{"compound": "tantalum niobium tungsten sulfide (TaNbW₂S₈)", "system": "2D sheet", "method": "WC", "remark": "doubtful: it includes the strain energy of another functional's geometry", "enthalpy of formation [eV/atom]": -0.99}
{"compound": "gamma-GaSe", "space_group": "R3m", "system": "2D sheet, 4L", "method": "rev-vdW-DF2", "computed smallest direct gap [eV]": 1.037, "expt.": "GaSe (R3m): band gap = 3.5 eV (film, doped, 1 layer, 77 K, Scanning tunnelling spectroscopy)"}
{"compound": "wurtzite GaN(101̄0) surface", "system": "film 11.0 angstroms in thickness", "method": "PBEsol", "surface energy γ [J m⁻²]": 1.77}
{"compound": "HfWO4", "space_group": "P21/c", "system": "(001) surface, 10.2 Å film", "method": "PBE", "IP [eV]": 3.74}
{"compound": "Ge₃Si₅", "space_group": "Amm2", "system": "neutral germanium interstitial (Geᵢ), supercell of 32 atoms", "method": "r2SCAN", "maximum host-atom displacement Δr_max [angstrom]": 0.139}
{"compound": "SrPtGe3", "space_group": "I4mm", "system": "(100) surface, 6.7 Å film", "method": "LDA", "remark": "doubtful: it includes the strain energy of another functional's geometry", "surface energy γ [J m⁻²]": 0.97}
{"compound": "SnSe2O6", "space_group": "P21/c", "method": "PBEsol", "mass density [g/cm3]": 4.567, "average distance from each atom to its closest neighbor [angstrom]": 1.761, "lattice parameter a [angstrom]": 4.809, "b-axis lattice constant [angstrom]": 8.598, "c-axis length [angstrom]": 7.016, "∠(a, c) of the conventional cell [°]": 110.9, "expt.": "density = 4.68 g/cm³ (β, monoclinic, single crystal, calculated from X-ray cell), a = 4.784, b = 8.529, c = 6.943 Å (single crystal, single-crystal X-ray diffraction, on the paper's own axes)"}
{"compound": "intermetallic VCo₂Sn", "space_group": "Fm3̄m", "method": "PW91", "atomic volume [A^3/atom]": 13.6, "expt.": "volume = 13.37 Å³/atom (diffraction)"}